crystal & case & functional & DOS near EF (about ±0.2 eV) [states/eV per atom] & mean carrier speed at the Fermi energy [10⁵ m/s] & spin polarization near the Fermi level [%] & maximum local spin moment [μ_B] & E_strained − E_unstrained [meV/atom] & uniaxial tensile stress (negative in compression) [GPa] & measured \\
\hline
CdI2-type FeBr2 & +1% uniaxial strain along [11-20] & DFT-LDA & 0.849 & 1.250 & -99.90 & 3.313 & 0.606 & 0.633 & unstrained FeBr2 (P-3m1): ordered moment 3.9 μB (for Fe) \\